First-principles data

Task: estimate the MS2 result for NaBa3N (P63/mmc).
Answer: calculated band gap 0.00 eV
Experiment gives it a band gap of 0 eV (metallic, no gap).

Task: estimate the PBE result for ScFeCo2 (R-3m).
Answer: volume 13.5 Å³ per atom